VNi2Ga in P4/mmm was studied in MS2, where its E_f equals -0.29 eV atom⁻¹.
rhombohedral Tl₃AsSe₃ in #160 (uniaxial strain ε = +0.75% along [11̄00]) was studied in rev-vdW-DF2, where its V/N equals 30.0 Å³/atom. In experiments on unstrained Tl3AsSe3 (R3m), the volume is 28.50 Å³/atom (diffraction).
Within TASK, HgBr3 in C2 is found to have a directional harmonic mean hole mass ⟨1/mh*⟩⁻¹ of 2.044 mₑ.
Within DFT-PBEsol, RaN2 in C2/c (+0.75% biaxial strain in the (010) plane) is found to have a V/N of 19.5 Å³/atom.
Within DFT (r2SCAN), tetragonal Co₄MoSc₃ in #123 is found to have a mass density of 6.449 g cm⁻³, an average nearest-neighbor distance ⟨dNN⟩ of 2.651 Å, an a of 3.096 Å, a c of 12.53 Å and an avg. NN distance at the Mo site (8 neighbors) of 2.590 Å.
Within DFT (r2SCAN), rhombohedral Al₄As₃Sb in #160 (uniaxial strain ε = -1% along [0001]) is found to have a V/N of 24.3 Å³/atom.
tetragonal TiSn₂O₄ in #135 was studied in mBEEF, where its directional harmonic mean hole mass ⟨1/mh*⟩⁻¹ equals 0.901 mₑ.
tetragonal Pd₆LaSb in #123 was studied in hybrid DFT (HSE06), where its calculated bandgap equals 0.00 eV.
trigonal Zr₆Ge₂N in #162 was studied in SevenNet-0 (machine-learned potential) (remark: without LO-TO splitting), where its ω_max(Γ) equals 367 cm⁻¹.
Within r2SCAN+SOC, tetragonal Ga₂Os₂LaC in #123 is found to have a calculated bandgap of 0.00 eV.
orthorhombic Pt₃Co in #65 was studied in DFT-PBEsol, where its a equals 5.405 Å, its b lattice parameter equals 7.662 Å, its c equals 2.725 Å, its mass density equals 18.96 g cm⁻³ and its average nearest-neighbor distance ⟨dNN⟩ equals 2.702 Å.
rhombohedral Al₄GaP₂As₃ in #160 (+3.6% [112̄0]/[0001] shear strain) was studied in TPSS, where its calculated bandgap equals 1.16 eV.
Within DFT (r2SCAN), monoclinic Ru₃FeSc₂C₂P₂ in #8 (under biaxial strain of +0.8% in the (100) plane) is found to have an a of 10.88 Å, a b lattice parameter of 3.596 Å, a c of 6.821 Å, a mass density of 6.655 g cm⁻³, an average nearest-neighbor distance ⟨dNN⟩ of 2.040 Å and a smallest first-neighbour distance of scandium of 2.478 Å.
Within DFT-PBEsol, tetragonal NiMnYGe₂ in #119 is found to have a V/N of 16.2 Å³/atom.
Within PET-MAD-S 1.6 (machine-learned potential), C15 W₂Hf in #227 (cell parameters taken from TaW₂) is found to have a bulk elastic modulus of 227 GPa.
Within DFT-PBEsol, NiPtAu2Ag4 in Pm (-3% biaxial strain in the (001) plane) is found to have a V/N of 15.2 Å³/atom.
Within TASK, Mg2BeCd3Te6 in P3m1 (-1% biaxial strain in the (0001) plane) is found to have a calculated bandgap of 2.40 eV.
Within DFT (r2SCAN), TiSnS2Se2 in C2/m (remark: doubtful: it includes the strain energy of another functional's geometry) is found to have an E_f of -0.86 eV atom⁻¹.
chalcopyrite CdSiAs₂ in #122 (under biaxial strain of -1.5% in the (100) plane) was studied in hybrid DFT (HSE06), where its calculated bandgap equals 1.56 eV. When unstrained CdSiAs2 (I-42d) is measured, the band gap is 1.52 eV.
Cs4RbKP2 in P-62m was studied in PET-OMat-S (machine-learned potential) (remark: without LO-TO splitting), where its ω_max(Γ) equals 130 cm⁻¹.
monoclinic Cd₄Zn₂Se₃Te₃ in #8 was studied in hybrid DFT (HSE06), where its mass density equals 5.547 g cm⁻³, its average nearest-neighbor distance ⟨dNN⟩ equals 2.595 Å, its a equals 7.615 Å, its b lattice parameter equals 13.20 Å, its c equals 7.586 Å and its ∠(a, c) of the conventional cell equals 109.5 deg.
Within DFT-PBEsol, rhombohedral CuCd₆ in #148 (cell parameters taken from Ag₆Cu) is found to have a bulk elastic modulus of 173 GPa.
Within SevenNet-l3i5 (machine-learned potential), monoclinic Ni₃Co₄Ag in #12 is found to have a V/N of 11.8 Å³/atom.
Within DFT (r2SCAN), LiMgCu12Al2 in Imm2 (+0.8% biaxial strain in the (010) plane) is found to have a V/N of 12.3 Å³/atom.
Within DFT-PBEsol, rhombohedral GaAl₂Sc₂N₅ in #166 is found to have an electron band mass of 0.46 mₑ.
Within DFT-PBEsol, tetragonal CuMn₄Hf₅ in #123 (+2.4% strain along [110], no Poisson relaxation) is found to have an average nearest-neighbor distance ⟨dNN⟩ of 2.696 Å, a smallest first-neighbour distance of manganese of 2.653 Å and a longest Mn–X distance (X = first-shell neighbor) of 2.773 Å.
Within DFT-PBEsol, orthorhombic GaHg₂RbTe₄ in #23 (cell parameters taken from RbHg₂InTe₄) is found to have a Voigt–Reuss–Hill shear modulus of 7.41 GPa, an isotropic Young's modulus in the Voigt–Reuss–Hill (VRH) scheme of 18.48 GPa, a Poisson's ratio νH in the Hill approximation of 0.247, a longitudinal wave speed cL in a polycrystal of 1.919 km s⁻¹ and a transverse acoustic velocity vT in polycrystalline form of 1.112 km s⁻¹.
monoclinic BiSn₃Ni₄ in #8 was studied in DFT-PBEsol, where its mass density equals 9.646 g cm⁻³, its average nearest-neighbor distance ⟨dNN⟩ equals 2.546 Å, its a equals 7.923 Å, its b lattice parameter equals 10.08 Å, its c equals 3.976 Å and its ∠(a, c) of the conventional cell equals 119.9 deg.
MnHgTe2 in R-3m (spins up-up-down-down) was studied in DFT-PBEsol, where its electronic DOS in a window of about ±0.4 eV centered on the Fermi energy equals 0.598 states/eV per atom and its largest atomic spin magnetic moment equals 2.965 μB.
monoclinic Pb₄SSe₂Te in #10 (at 1.5 GPa) was studied in DFT (r2SCAN), where its a equals 7.547 Å, its b lattice parameter equals 4.362 Å, its c equals 7.553 Å, its mass density equals 8.122 g cm⁻³, its average nearest-neighbor distance ⟨dNN⟩ equals 3.050 Å and its avg. NN distance at the Pb site (6 neighbors) equals 3.084 Å.
Y3RuSn3Ge2 in P-62m was studied in optB88-vdW, where its V/N equals 23.4 Å³/atom.
orthorhombic Sn₂GePb₅ in #38 was studied in DFT-PBEsol, where its electronic DOS in a window of about ±0.2 eV centered on the Fermi energy equals 0.222 states/eV per atom.